At the LDA level, Y3Hg2Al7 in R-3m (remark: doubtful: it includes the strain energy of another functional's geometry) shows an enthalpy of formation of -0.5 eV/atom. At the SevenNet-0 (machine-learned potential) level, LaNi12B6 in R-3m shows an enthalpy of formation of -0.4 eV/atom. At the r2SCAN level, Pb2KCuS2F2 in P-4m2 shows an enthalpy of formation of -1.1 eV/atom. At the PBEsol level, CsMnVF6 in P-31m shows an enthalpy of formation of -2.6 eV/atom. At the r2SCAN level, BaMg2As2O8 in R-3 shows an enthalpy of formation of -2.4 eV/atom. At the TM level, BiAs5Se6Te3 in P3m1 (remark: doubtful: it includes the strain energy of another functional's geometry) shows an enthalpy of formation of -0.1 eV/atom. According to rMS-RPBEl, Ba3Sr2PbO6 in C2 (remark: doubtful: it includes the strain energy of another functional's geometry) has an enthalpy of formation of -2.2 eV/atom. At the SevenNet-l3i5 (machine-learned potential) level, CeZnGe in P63/mmc shows an enthalpy of formation of -0.6 eV/atom. At the HSE06 level, FeB-type HfSi in Pnma (remark: doubtful: it includes the strain energy of another functional's geometry) shows an enthalpy of formation of -0.9 eV/atom. In the lab, HfSi (Pnma) shows a formation enthalpy of -142 kJ/mol, or -0.737 eV/atom (298 K). According to PET-OMat-S (machine-learned potential), AlFe in Pm-3m has an enthalpy of formation of -0.3 eV/atom. As measured, it has a formation enthalpy of -0.26 eV/atom (thermochemical measurement). At the r2SCAN level, Hg2SnSiAs4 in I-42m shows an enthalpy of formation of 0.0 eV/atom. According to r2SCAN, Nb3WAl2B2 in P3m1 has an enthalpy of formation of -0.4 eV/atom. At the r2SCAN level, GaAl3PSb3 in R3m shows an enthalpy of formation of -0.3 eV/atom. According to MACE-MPA-0 (machine-learned potential), Y3In5 in Cmmm has an enthalpy of formation of -0.4 eV/atom. At the r2SCAN level, Au2ZnGeS4 in Pmn21 shows an enthalpy of formation of -0.3 eV/atom. At the r2SCAN level, ZrNb2C2 in Immm shows an enthalpy of formation of -0.8 eV/atom. According to LDA, MgSc2Rh in P4/mmm (remark: doubtful: it includes the strain energy of another functional's geometry) has an enthalpy of formation of -0.5 eV/atom. At the SevenNet-l3i5 (machine-learned potential) level, HfNb4C5 in R-3m shows an enthalpy of formation of -0.6 eV/atom. At the r²SCAN-L level, SbGa4PAs4 in R3m (remark: doubtful: it includes the strain energy of another functional's geometry) shows an enthalpy of formation of -0.2 eV/atom. According to r2SCAN, Sn2Cd3Se4Te in Imm2 has an enthalpy of formation of -0.4 eV/atom. According to revTPSS, InBiSe2 in P4/mmm (remark: doubtful: it includes the strain energy of another functional's geometry) has an enthalpy of formation of -0.3 eV/atom. According to r2SCAN, Sc5HfCu4 in P4/mmm has an enthalpy of formation of -0.2 eV/atom. According to PBEsol, In2Al5Sb6As in R3m has an enthalpy of formation of -0.1 eV/atom. According to r2SCAN, FeSnSi2 in Cmcm has an enthalpy of formation of 0.2 eV/atom.